Calculated properties

formula; space group; system; method; remark; result; experiment
CdSb-type zinc monoantimonide; -; uniaxially strained by -2% along [100]; DFT-PBEsol; -; "strain energy per atom 2.400 meV per atom; σ_uniaxial (tensile > 0) -1.624 GPa"; -
Os2MgZn4Ga; R-3m; -; PET-OMAD-S (machine-learned potential); without LO-TO splitting; maximum zone-center phonon frequency (no LO-TO splitting) 303 cm-1; -
fcc platinum; -; -; rev-vdW-DF2; -; "density of electronic states g(E) within roughly 0.2 eV on either side of the Fermi level 1.852 states/eV per atom; mean Fermi velocity ⟨vF⟩ 4.159 10⁵ m/s; GH 66.24 GPa; VRH Young's modulus 183.3 GPa; elastic stiffness coefficient c11 326.5 GPa; elastic stiffness coefficient c12 229.6 GPa"; shear modulus 61 GPa (polycrystal, 291 K, pure, cast), Young's modulus 172 GPa (fcc), C11 347 GPa (fcc), C12 250.7 GPa (cubic, single crystal)
rhombohedral Au1 Cu1 O2; R3̄m; 6 GPa; DFT-PBE; -; (V − V0)/V0 -4.114 %; -
rhombohedral C3 Pb2 Si3 Sn2; R3m; -; MACE-MPA-0 (machine-learned potential); -; volume 20.6 Å^3/atom; -
tetragonal Al1 In1 N4 Sc2; P4̄m2; +0.75% (001) biaxial strain; DFT-r2SCAN; -; calculated band-gap energy 2.14 eV; -
Nb; Im-3m; -; revPBE; -; "density of electronic states g(E) within roughly 0.2 eV on either side of the Fermi level 1.541 states/eV per atom; mean Fermi velocity ⟨vF⟩ 5.522 10⁵ m/s"; -
cubic Pb3 Sr1; Pm3̄m; -1% (001) biaxial strain; SevenNet-0 (machine-learned potential); -; "strain energy per atom 0.695 meV per atom; average in-plane stress (tensile positive) -0.359 GPa"; -
rhombohedral Al4 As2 N1 P1; R3m; -; DFT-PBEsol; -; ΔHf -0.44 eV per atom; -
orthorhombic B1 Co1 Fe1; Pbcm; uniaxially strained by +0.75% along [001]; MACE-MPA-0 (machine-learned potential); -; volume 8.8 Å^3/atom; -
monoclinic Ga6 S1 Se5; Cm; -; rev-vdW-DF2; -; volume 24.4 Å^3/atom; -
AlB3N4; Pmm2; at 4.5 GPa; PBE+D3(BJ); -; "a 2.628 Å; lattice parameter b 5.855 Å; cell parameter along the c axis 4.690 Å; density ρ 2.656 g/cm^3; mean NN distance 1.494 Å; minimum first-shell distance around B 1.362 Å"; -
orthorhombic Mo2 Nb1 Ta1; Pmmm; -; PET-OMat-S (machine-learned potential); -; lowest Γ-point phonon frequency excluding acoustic modes (imaginary reported as negative) 146.8 cm-1; -
trigonal As2 O6 Sr1; P3̄1m; 4 GPa; PET-OMat-S (machine-learned potential); without LO-TO splitting; maximum zone-center phonon frequency (no LO-TO splitting) 730 cm-1; -
hexagonal Ir3 Mo1; P6₃/mmc; -; PET-OMat-S (machine-learned potential); -; volume 14.6 Å^3/atom; volume 14.29 Å³/atom (diffraction)
monoclinic Mn1 S4 Ti1; P2₁/c; -; DFT-PBEsol; -; volume 15.6 Å^3/atom; -